{"formula": "C6H3I2NSe3", "sg": "No. 2", "xc": "r2SCAN+D3(BJ)", "volume per atom [A^3/atom]": 18.2}
{"formula": "AsAl3N2P2", "sg": "No. 156", "xc": "PET-OMat-S (machine-learned potential)", "volume per atom [A^3/atom]": 16.1}
{"formula": "InAg", "sg": "No. 191", "xc": "r²SCAN", "volume per atom [A^3/atom]": 22.9}
{"formula": "IrTa2", "sg": "No. 139", "case": "-2% uniaxial strain along [001]", "xc": "r²SCAN", "volume per atom [A^3/atom]": 16.8}
{"formula": "Al3Zn5La2", "sg": "No. 115", "xc": "r2SCAN+SOC", "volume per atom [A^3/atom]": 19.9}
{"formula": "PtRh2Sc3", "sg": "No. 123", "case": "-3% biaxial strain in the (001) plane", "xc": "r2SCAN+SOC", "volume per atom [A^3/atom]": 16.6}
{"formula": "K6Fe2O5", "sg": "Cm", "case": "-0.8% uniaxial strain along [001]", "xc": "r²SCAN", "volume per atom [A^3/atom]": 19.8}
{"formula": "Al3AgFe2", "sg": "No. 123", "xc": "optPBE-vdW", "volume per atom [A^3/atom]": 13.5}
{"formula": "GaAgLa2", "sg": "No. 225", "xc": "r²SCAN", "volume per atom [A^3/atom]": 27.6}
{"formula": "Li3PSe4", "sg": "No. 31", "case": "-2.4% biaxial strain in the (010) plane", "xc": "r²SCAN", "volume per atom [A^3/atom]": 22.6}
{"formula": "C9H5N", "sg": "No. 2", "case": "+3% biaxial strain in the (010) plane", "xc": "r2SCAN+rVV10", "volume per atom [A^3/atom]": 11.2, "expt.": "unstrained C9H5N (P-1): volume = 11.57 Å³/atom (173 K, diffraction)"}
{"formula": "YGeTaO6", "sg": "No. 163", "xc": "SevenNet-l3i5 (machine-learned potential)", "volume per atom [A^3/atom]": 12.5}
{"formula": "TiHfSr3O7", "sg": "No. 107", "case": "+2.25% biaxial strain in the (110) plane", "xc": "r²SCAN", "volume per atom [A^3/atom]": 14.3}
{"formula": "Al3Co2Fe7", "sg": "No. 12", "xc": "EAM (force field)", "volume per atom [A^3/atom]": 12.4}
{"formula": "Al4GaN2P3", "sg": "No. 160", "xc": "BEEF-vdW", "volume per atom [A^3/atom]": 16.8}
{"formula": "RuCaSr2O6", "sg": "No. 87", "case": "-1.6% biaxial strain in the (001) plane", "xc": "HSE", "volume per atom [A^3/atom]": 13.2}